Computed values

Q: What does SG4 give for Cd1 Se3 Te3 Zn5 (P3m1) (remark: doubtful: the gap is so narrow that the bands may be crossed or inverted)?
A: The calculated E$_{gap}$ is 0.04 eV.

In the lab, MoP (P-6m2) shows a band gap of 0 eV (a metal, no gap).
Task: estimate the hybrid DFT (HSE06) result for molybdenum phosphide (Pnma).
Answer: calculated E$_{gap}$ 0.00 eV

Q: What does HSEsol give for Al4 As1 Sb3 (R$\bar{3}$m) (under 6 GPa)?
A: The calculated E$_{gap}$ is 0.00 eV.

Q: What does DFT (PBEsol) give for In2AgZn (Pm)?
A: The calculated E$_{gap}$ is 0.00 eV.

Task: estimate the GW (G0W0 from r²SCAN) result for InGaCdO4 (R3m).
Answer: calculated E$_{gap}$ 2.02 eV

Task: estimate the HISS result for Hg4 Se3 Te1 (R$\bar{3}$m).
Answer: calculated E$_{gap}$ 0.00 eV

Q: What does vdW-DF3-opt1 give for C3 Ge1 Si4 (I$\bar{4}$2m) (remark: doubtful: the gap is so narrow that the bands may be crossed or inverted)?
A: The calculated E$_{gap}$ is 0.14 eV.

In the lab, unstrained Ag2 S4 Si1 Zn1 (Pc) shows an optical gap of 3.28 eV.
Task: estimate the DD-r²SCANH+SOC result for Ag2 S4 Si1 Zn1 (Pc) ((010)-plane biaxial strain: -1.5%).
Answer: calculated E$_{gap}$ 3.48 eV

Q: What does DD-RSH-CAM+SOC give for Be1 N2 Pb1 (I$\bar{4}$2d)?
A: The calculated E$_{gap}$ is 1.20 eV.

As measured, unstrained PtS2 (P-3m1) has a band gap of 0.95 eV.
Q: What does DFT-LDA give for 1T-platinum disulfide (shear strain of +1.5% between the [1$\bar{1}$00] and [0001] directions)?
A: The calculated E$_{gap}$ is 0.50 eV.

Task: estimate the LDA (VWN) result for Al2 In1 O6 Sc1 (P$\bar{3}$m1) (under 4 GPa).
Answer: calculated E$_{gap}$ 3.09 eV

Q: What does PBEsol0 give for S4 Ti1 Zr1 (P$\bar{3}$m1) ((0001)-plane biaxial strain: -0.75%)?
A: The calculated E$_{gap}$ is 1.61 eV.

Task: estimate the optB88-vdW result for MnFeCoSn (Pmmm).
Answer: calculated E$_{gap}$ 0.00 eV

Task: estimate the HSE12 result for Ag1 Ge1 Hg1 Na1 S1 Se3 (P1).
Answer: calculated E$_{gap}$ 1.57 eV

Q: What does hybrid DFT (HSE06) give for Al3 In3 N1 P5 (P3m1)?
A: The calculated E$_{gap}$ is 0.30 eV.

Q: What does DFT (r2SCAN) give for Co2 In3 Ta3 (P$\bar{6}$2m)?
A: The calculated E$_{gap}$ is 0.00 eV.